How well do first-principles methods describe C4H4ILiO5 (P21/c)?

Volume: calculated: r²SCAN+rVV10 12.08 Å³/atom | experiment: 12.97 Å³/atom (295 K, diffraction)